DFT results

According to a test of r²SCAN's magnetic order (no splitting calculated), CuAs2O4 (P42/mbc) has a HSE06-calculated average altermagnetic (AM) splitting of opposite-spin bands of 0.000 eV.
At the r2SCAN level, IrPt8 (R-3) (without spin polarization) shows a ΔHf of 0.03 eV/atom.
According to r²SCAN+rVV10, KEuCu2Te4 (P4mm) has a ΔHf of -0.79 eV/atom.
At the r²SCAN+U+rVV10 level, MnGa2Cl8 (C2/m) shows a V/N of 25.9 Å^3/atom.
According to PBE, Cr2TiO6 (Fddd) has a computed band gap of 0.00 eV.
At the r2SCAN level, V3Cr3BP2 (P-62m) shows a largest atom-resolved magnetic moment of 0.19 μ_B, a saturation magnetization of 0.01 T and an absolute spin polarisation at the Fermi level of 30 %.
At the r²SCAN+rVV10 level, Rb2AgPdCl6 (Fm-3m) shows a crystal density of 3.97 g cm⁻³, a signed distance to the hull of all other phases (positive above) of -9 meV per atom, an energy of cohesion of 3.13 eV/atom and a DOS at EF of 0.17 per eV per atom.
According to r²SCAN+U, KV4O5 (P1) has a total magnetic moment per atom of 0.00 μB/atom.
At the r2SCAN level, RbLiCd3S4 (P3m1) shows a ΔHf of -1.03 eV/atom.
According to r2SCAN, La2Ni9Zn2Al6 (R-3m) has a ΔHf of -0.51 eV/atom.
According to an optimally tuned hybrid (PBE-based), LiBeF3 (P21/c) has an excess of the minimum direct energy gap over Eg as predicted by the optimally tuned hybrid of 0.00 eV, a tuned short-range Fock exchange fraction α of 49.3 % and a Wannier function spread (tuning orbital) of 0.55 Å².
At the r²SCAN+rVV10 level, MgCrSiO4 (Imma) shows a V/N of 9.8 Å^3/atom.
According to r2SCAN, Pa3Ni2 (R-3) has a G of 25 GPa and a Young's modulus E of 69 GPa.
At the r2SCAN level, Re3BC (P-3m1) shows a G of 277 GPa and a Young's modulus E of 675 GPa.
At the G0W0@r²SCAN, before the exciton level, Cs2SiH2Br4 (P4/mmm) shows a one-shot GW bandgap before subtracting the exciton binding energy of 5.86 eV.
At the r2SCAN level, Fe5Co2P (I4/mmm) shows a largest atom-resolved magnetic moment of 2.82 μ_B, a saturation magnetization of 2.21 T, an absolute spin polarisation at the Fermi level of 44 % and an energy of the lowest non-ferromagnetic order relative to the ferromagnetic state of 135 meV per magnetic atom.
According to r2SCAN, RbTlSnSe4 (I222) has a computed band gap of 1.76 eV.
At the r2SCAN level, ZnNi2F6 (P42/mnm) shows a computed smallest valence-to-conduction band separation at the same k-point of 3.46 eV.
At the r²SCAN+D4 level, ScSI (P3m1) shows a total magnetic moment per atom of 0.00 μB/atom.
At the r2SCAN level, IrBe (Pm-3m) shows a G of 143 GPa and a Young's modulus E of 364 GPa.
At the r2SCAN level, YbLuBeSi2 (Cmmm) shows a ΔHf of -0.48 eV/atom.
According to PBE, Gd2MnC2Br (Amm2) has a V/N of 18.5 Å^3/atom.
According to HSE06, RbF (Amm2) has a computed smallest valence-to-conduction band separation at the same k-point of 8.08 eV. Measurements on RbF (Fm-3m) find a band gap of 10.4 eV.
According to HSE06, Tl2PbF6 (P-3m1) has a ΔHf of -1.97 eV/atom.
At the PBE level, Ti2OsSi (F-43m) shows a largest atom-resolved magnetic moment of 1.10 μ_B, a saturation magnetization of 0.39 T, an absolute spin polarisation at the Fermi level of 70 % and an energy of the lowest non-ferromagnetic order relative to the ferromagnetic state of 80 meV per magnetic atom.
According to HSE06, Cu2S (Cmcm) has a computed smallest valence-to-conduction band separation at the same k-point of 1.68 eV. Experiment gives Cu2S (monoclinic low chalcocite, P21/c) a smallest direct gap of 1.47 eV (nanostructure, film, UV-visible reflectance).
According to r²SCAN+rVV10, RbYbBr3 (P4/mbm) has a ΔHf of -2.12 eV/atom.
According to PBE, PrIrPtB (P3212) (without spin polarization) has a V/N of 17.2 Å^3/atom.
According to r2SCAN, LiHB2O4 (P21) has a crystal density of 2.75 g cm⁻³, a signed distance to the hull of all other phases (positive above) of 46 meV per atom and an energy of cohesion of 5.69 eV/atom.
According to PBEsol, Li2SrCdP2 (Pmc21) has a computed band gap of 0.65 eV.
According to r2SCAN, NbVCo4Zn2 (P4/mmm) has a total magnetic moment per atom of 0.00 μB/atom.
At the PBE level, LuIn3 (Pm-3m) shows a crystal density of 8.79 g cm⁻³, a signed distance to the hull of all other phases (positive above) of -45 meV per atom, an energy of cohesion of 3.10 eV/atom and a DOS at EF of 0.52 per eV per atom.